Q: What does HSE06 give for Ru6BSi2 (space group P-62m)?
A: The electronic DOS in a window of about ±0.2 eV centered on the Fermi energy is 0.492 states/eV per atom.

Task: estimate the vdW-DF2 result for Mo3VS8 (space group P-6m2).
Answer: V/N 20.1 A^3/atom

Task: estimate the PBEsol result for ZnBeSeTe (space group P3m1).
Answer: calculated smallest valence-to-conduction band gap at the same k-point 1.131 eV

Task: estimate the LDA result for a 2D slab of CuCl2 (copper(II) chloride) (uniaxial strain ε_yy = +2.4%, y in-plane and ⊥ shortest lattice vector) (remark: doubtful).
Answer: work function 6.75 eV

Task: estimate the rVV10 result for C6H16ClIN2Zn (space group C2/c).
Answer: V/N 10.5 A^3/atom
In the lab, it shows a volume of 10.90 Å³/atom (100 K, diffraction).

Q: What does PET-OMAD-S+D3(BJ) (machine-learned potential) give for RbKSnCl6 (space group I-4)?
A: The V/N is 26.0 A^3/atom.

Task: estimate the r²SCAN result for HfMo2Si2C5 (space group P3m1).
Answer: electronic DOS in a window of about ±0.2 eV centered on the Fermi energy 0.177 states/eV per atom

Q: What does LDA give for Li2Ta2SeS3 (space group P3m1)?
A: The calculated smallest valence-to-conduction band gap at the same k-point is 1.474 eV.

Task: estimate the r2SCAN+rVV10 result for LuScH4F2 (space group I4/mmm) (at the lattice parameters of LuAlH4F2).
Answer: calculated smallest valence-to-conduction band gap at the same k-point 2.272 eV

Task: estimate the r²SCAN result for Rb2PdF3I (space group Amm2).
Answer: ΔH_f -2.10 eV atom⁻¹

Q: What does PET-OMat-S (machine-learned potential) give for SrPt2B2 (space group Fddd)?
A: The shear modulus (VRH average) is 29.17 GPa, the E_VRH is 81.78 GPa, the Hill-averaged Poisson ratio is 0.402, the aggregate compressional wave velocity V_P is 4.186 km s⁻¹, the polycrystalline shear wave velocity is 1.696 km s⁻¹ and the elastic Debye temperature θ_D is 225.3 K.

Q: What does MS2 give for BaSnO3 (barium stannate) (space group R-3) (under 10 GPa pressure)?
A: The calculated energy band gap is 3.56 eV.
Measurements on BaSnO3 (cubic perovskite, Pm-3m) at ambient pressure find a band gap of 3.17 eV (single crystal, 5 K, optical absorption).

Q: What does HSE06 give for BaCdO2 (space group P3121)?
A: The ΔH_f is -1.85 eV atom⁻¹.

Task: estimate the MACE-MPA-0 (machine-learned potential) result for pyrite-type lead dioxide (space group Pa-3) (uniaxial [001] strain of +4.5%).
Answer: strain energy 12.10 meV per atom and uniaxial stress (tension positive) 6.376 GPa

Q: What does vdW-DF2 give for AlGeSb (space group P-3m1) (at the lattice parameters of GaGeSb)?
A: The electronic DOS in a window of about ±0.2 eV centered on the Fermi energy is 0.123 states/eV per atom.

Task: estimate the r²SCAN result for Ti6Al2P (space group P-62m).
Answer: electronic DOS in a window of about ±0.2 eV centered on the Fermi energy 0.705 states/eV per atom

Q: What does LDA give for TiTe2 (titanium ditelluride) (space group P63/mmc)?
A: The V/N is 25.3 A^3/atom.
In experiments on TiTe2 (P-3m1), the volume is 26.76 Å³/atom (diffraction).

Task: estimate the LDA result for PbGeSi (space group P-3m1).
Answer: electronic DOS in a window of about ±0.2 eV centered on the Fermi energy 0.444 states/eV per atom

Q: What does MACE-MPA-0 (machine-learned potential) give for Bi2O2Te (space group I4/mmm) (+4.5% shear strain between [100] and [001])?
A: The strain energy is 3.040 meV per atom and the shear stress component is 1.012 GPa.

Task: estimate the vdW-DF-cx result for LiLuTe2 (space group R-3m).
Answer: directional harmonic mean hole mass ⟨1/m_h*⟩⁻¹ 0.345 m0

Task: estimate the PET-OMAD-S (machine-learned potential) result for ZnSiSb2 (space group Pna21) (remark: without LO-TO splitting).
Answer: ω_max(Γ) 342 cm^-1

Task: estimate the GW (G0W0 from HSE06) result for K5AuAs2 (space group R-3m).
Answer: calculated smallest valence-to-conduction band gap at the same k-point 2.131 eV

Q: What does PBEsol give for Hg2ZnSe3 (space group P-3m1)?
A: The V/N is 21.4 A^3/atom.

Task: estimate the HSE06 result for Zr2CrTi2Mn (space group Cmcm) (remark: doubtful: it relaxed to a cell whose proportions differ from the given one's by over 8%).
Answer: calculated energy band gap 0.00 eV

Task: estimate the r2SCAN+rVV10 result for MnN2Se2 (space group P-3m1).
Answer: electronic DOS in a window of about ±0.2 eV centered on the Fermi energy 0.127 states/eV per atom, spin polarisation of the electronic states near the Fermi level 94.99 % and maximum local spin moment 3.330 μ_B

Q: What does PET-MAD-S 1.6 (machine-learned potential) give for Cs2YScSe4 (space group P-3m1) (+1.2% equibiaxial strain in (11-20))?
A: The V/N is 31.4 A^3/atom.

Task: estimate the PET-OMAD-S+D3(BJ) (machine-learned potential) result for C2H8IN (space group C2/m) (at 3 GPa) (remark: doubtful: it relaxed to a cell whose proportions differ from the given one's by over 8%).
Answer: V/N 8.6 A^3/atom

Q: What does PBEsol give for MgCdZn2O4 (space group I-4m2) (remark: doubtful: the gap is so narrow that the bands may be inverted)?
A: The conduction-band effective mass is 0.19 m0.

Task: estimate the SCAN+rVV10 result for SiGe4C3 (space group I-42m) (+1.5% biaxial strain in the (100) plane).
Answer: strain energy 5.598 meV per atom and average of the two in-plane principal stresses (tension taken as positive) 4.130 GPa

Q: What does r2SCAN+SOC give for TaSiSe2 (space group P63/mmc)?
A: The ΔH_f is -0.30 eV atom⁻¹.

Task: estimate the rev-vdW-DF2 result for Na2PtF6 (sodium hexafluoroplatinate) (space group P-3m1).
Answer: V/N 12.8 A^3/atom

Task: estimate the HISS result for TaCr5 (space group Cmmm).
Answer: calculated energy band gap 0.00 eV